chlorosodalite (Na4Al3Si3O12Cl): calculated and measured properties

Volume: calculated: r²SCAN+rVV10 14.99 Å³/atom; r²SCAN 15.16 Å³/atom | expt.: 15.23 Å³/atom (diffraction)
Static dielectric constant: calculated: r²SCAN 4.8; r²SCAN+rVV10 4.8 | expt.: 6.8 (sodalite)
Bulk modulus: calculated: r²SCAN+rVV10 61 GPa; r²SCAN 59.1 GPa | expt.: 52 GPa (sodalite); 49 GPa (sodalite)